Computed values

r2SCAN0 run on In2AgAuTe4 in Fmm2, No. 42 finished: calculated bandgap energy = 1.12 eV
PBEsol run on GaZnIr2 in Fm-3m, No. 225, substitutional Si impurity at the Ga site (Si_Ga), 1 in every 8 substituted finished: ΔE_sub = -0.89 eV
PBEsol run on MgIn2SeSTe2 in P1 finished: G_VRH = 13.81 GPa, polycrystalline Young's modulus (Hill) = 35.48 GPa, highest Gamma-point phonon wavenumber of the calculated cell = 312.9 cm^-1, energy relative to the composition-weighted average of MgIn2Se2Te2 and MgIn2S2Te2 in their C2 forms = 0.251 meV per atom, Poisson's ratio (Hill) = 0.284, longitudinal wave speed cL in a polycrystal = 3.085 km s⁻¹
r2SCAN+rVV10 run on Cd4HgO5 in I4/m, (001) surface, 9.4 Å film (remark: doubtful: the average over energy may be far from the value at the Fermi level itself, and can even change the other way) finished: electronic density of states near the Fermi level (within about 0.2 eV) = 0.280 states/eV per atom
PBEsol run on KVCl6 in F-43m, (110) surface, 10.2 Å film finished: ionisation energy = 7.20 eV
LDA run on SrGe2 in Pnma, neutral Ge vacancy (site 3 of 3), 24-atom cell, Ge-rich (remark: doubtful: it includes the strain energy of another functional's geometry) finished: defect formation energy = 1.38 eV
r2SCAN+SOC run on Zn6Ca5Sr(010) slab in Cmmm, No. 65, d_slab = 7.8 Å (remark: doubtful: it includes the strain energy of another functional's geometry) finished: surface energy γ = 0.77 J/m^2
PBEsol run on Au4Ti in I4/m, No. 87, substitutional Al impurity at the Au site (Al_Au), with 6.25% aluminum (remark: doubtful: the average over energy may be far from the value at the Fermi level itself, and can even change the other way) finished: electronic density of states near the Fermi level (within about 0.4 eV) = 0.735 states/eV per atom
PBEsol run on Mn2LaSr2O7 in I4mm, No. 107, neutral vacancy on the O sublattice (V_O) (site 4 of 5), 48-atom host supercell finished: electronic density of states near the Fermi level (within about 0.4 eV) = 0.194 states/eV per atom, spin polarisation near the Fermi level = 8.99 %, net spin magnetisation per cell = 29.32 μB, highest spin magnetic moment among all atomic sites = 3.103 μB
GAM run on Ti2TaRu4Al in R3m, neutral Ti-on-Al antisite, 32-atom cell, from the pure elements (remark: doubtful: it includes the strain energy of another functional's geometry) finished: defect formation energy = 0.63 eV
HSE06 run on VB3 in R-3m, No. 166, neutral vacancy on the B sublattice (v_B) (4-fold site), 32-atom host supercell finished: electronic density of states near the Fermi level (within about 0.4 eV) = 0.222 states/eV per atom
r2SCAN run on Cu6Pt2Mn(001) slab in C2/m, No. 12, d_slab = 11.1 Å (remark: not the ground state) finished: total magnetic moment per atom = 0.49 μ_B/atom
TM run on AuSrAs(11-20) slab in P63/mmc, No. 194, d_slab = 4.5 Å finished: conduction band minimum below the vacuum level = 2.95 eV
HSE12 run on PtGe2 in Pnnm, Mn substituting for Pt, 1 in 8 finished: electronic density of states near the Fermi level (within about 0.4 eV) = 0.242 states/eV per atom, spin polarisation near the Fermi level = -3.37 %, net spin magnetisation per cell = 3.362 μB, highest spin magnetic moment among all atomic sites = 3.697 μB
PBEsol+D3(BJ) run on LaNa3Cl6(11-20) slab in R-3, No. 148, d_slab = 14.0 Å finished: ionisation energy = 6.58 eV
PBEsol run on Mo3S3Br in R-3, No. 148, neutral vacancy on the Mo sublattice (V_Mo), 28-atom cell, μi = μi(pure element) finished: defect formation energy = 2.49 eV
HSE06 run on Ag7Cu2 in P-1, (100) surface, 4.8 Å film (remark: doubtful: it includes the strain energy of another functional's geometry) finished: surface energy γ = 1.01 J/m^2
r2SCAN+SOC run on BiSnAu2(11-20) slab in P-6m2, No. 187, d_slab = 4.5 Å finished: calculated bandgap energy = 0.00 eV
r2SCAN+rVV10 run on Li7AuN2 in Cmmm, O substituting for N, 1 in 12 finished: ΔE_sub = -4.32 eV
MGGAC run on Mo3W4Ta4(100) slab in C2/m, No. 12, d_slab = 14.3 Å finished: electronic density of states near the Fermi level (within about 0.2 eV) = 0.711 states/eV per atom
MVS run on B4CO4, (110) film, about 12 Å thick (on the ordered crystal's own axes), with Se for the outermost O finished: ionisation energy = 5.87 eV
rVV10 run on MnTi2S6 in C2/m, No. 12 finished: volume = 19.1 Å^3/atom
optPBE-vdW run on In3CuSr(100) slab in I4mm, No. 107, d_slab = 6.7 Å (remark: doubtful: it includes the strain energy of another functional's geometry) finished: surface energy γ = 0.72 J/m^2
r2SCAN+D3(BJ) run on Hf2S3Te in C2/m, sheet, 2 layers finished: cleavage energy Ecl = 0.35 J/m^2
rVV10 run on GeBi2S4 in R-3m, No. 166, isolated sheet, 2-layer-thick film finished: conduction-band effective mass = 0.16 m₀
MN15 run on 2H ε-GaSe finished: calculated largest energy gap near the Fermi level = 2.606 eV, calculated energy separation between the highest filled and lowest empty states = 2.606 eV [expt.: band gap = 2.03 eV (300 K, quoted from Bube 1960)]
PBEsol run on Rb4Hg2O in C2/m, (010) surface, 4.2 Å film finished: electronic density of states near the Fermi level (within about 0.2 eV) = 0.614 states/eV per atom
rev-vdW-DF2 run on Mg2InBi in Pmmn finished: calculated bandgap energy = 0.00 eV
HSE06+D3(BJ) run on SnW2MoS8 in P-6m2, Ta substituting for Mo, 1 in 4 finished: calculated energy separation between the highest filled and lowest empty states = 0.000 eV
MS0 run on LaPd4Sn2 in P42/mnm, (100) surface, 8.0 Å film (remark: doubtful: it includes the strain energy of another functional's geometry) finished: surface energy γ = 1.10 J/m^2
HSE06 run on Ti2NiO5(001) slab in Cmcm, No. 63, d_slab = 9.8 Å finished: total magnetic moment per atom = 0.25 μ_B/atom
r2SCAN run on Au4Pt in I4/m, No. 87, neutral native Pt interstitial (Pt_i), 30-atom host supercell finished: electronic density of states near the Fermi level (within about 0.4 eV) = 0.377 states/eV per atom